Simulation summary

trigonal Hg1 Se1 Te2 Zn2 [P3m1, no. 156] (+4.5% biaxial strain parallel to (10-10), zero out-of-plane strain) was studied in r2SCAN (remark: without LO-TO splitting), where its ω_max(Γ) equals 184 cm⁻¹.

LaPtAl3 [I4mm] was studied in PBEsol (remark: without LO-TO splitting), where its ω_max(Γ) equals 349 cm⁻¹.

Experimentally, PtS2 (P-3m1) has a highest zone-centre phonon of 343 cm⁻¹ (film, Raman). Within rVV10, trigonal platinum disulphide [P-3m1, no. 164] ((0001)-plane biaxial strain: +1%) (remark: without LO-TO splitting) is found to have an ω_max(Γ) of 314 cm⁻¹.

Within PET-MAD-S 1.6 (machine-learned potential), trigonal N4 Ru3 W1 [P-3m1, no. 164] (remark: without LO-TO splitting) is found to have an ω_max(Γ) of 539 cm⁻¹.

Within BLYP, a 2D sheet of bismuth tellurium iodide (in-plane εxx = εyy = +2%) (remark: without LO-TO splitting) is found to have an ω_max(Γ) of 132 cm⁻¹.

As measured, unstrained IrO2 (rutile, P42/mnm) has a highest zone-centre phonon of 752 cm⁻¹ (Raman scattering). Within vdW-DF-C09, rutile-type iridium(IV) oxide ((001)-plane biaxial strain: -1.5%) (remark: without LO-TO splitting) is found to have an ω_max(Γ) of 804 cm⁻¹.

Within MACE-MPA-0 (machine-learned potential), rhombohedral O6 Pb2 Sn1 Zr1 [R3m, no. 160] (remark: without LO-TO splitting) is found to have an ω_max(Γ) of 718 cm⁻¹.

trigonal C1 Ga2 S1 [P3m1, no. 156] was studied in PET-OMAD-S (machine-learned potential) (remark: without LO-TO splitting), where its ω_max(Γ) equals 616 cm⁻¹.

Within PET-OMat-S (machine-learned potential), monoclinic Cd3 Mg2 Se4 Te1 [Cm, no. 8] (remark: without LO-TO splitting) is found to have an ω_max(Γ) of 278 cm⁻¹.

In experiments on Si0.5Ge0.5 (diamond-type random alloy, Fd-3m), the highest zone-centre phonon is 490 cm⁻¹ (film, 300 K, Raman scattering). Within rVV10, trigonal ordered Si0.5Ge0.5 [P3m1, no. 156] (remark: without LO-TO splitting) is found to have an ω_max(Γ) of 459 cm⁻¹.

monoclinic ordered W0.5Mo0.5S2 [Pm, no. 6] (+1% biaxial strain parallel to (001), zero out-of-plane strain) was studied in PBE+D3(BJ) (remark: without LO-TO splitting), where its ω_max(Γ) equals 446 cm⁻¹.

Within PET-OMat-S+D3(BJ) (machine-learned potential), AlSc5GaN7 [Cm] (remark: without LO-TO splitting) is found to have an ω_max(Γ) of 690 cm⁻¹.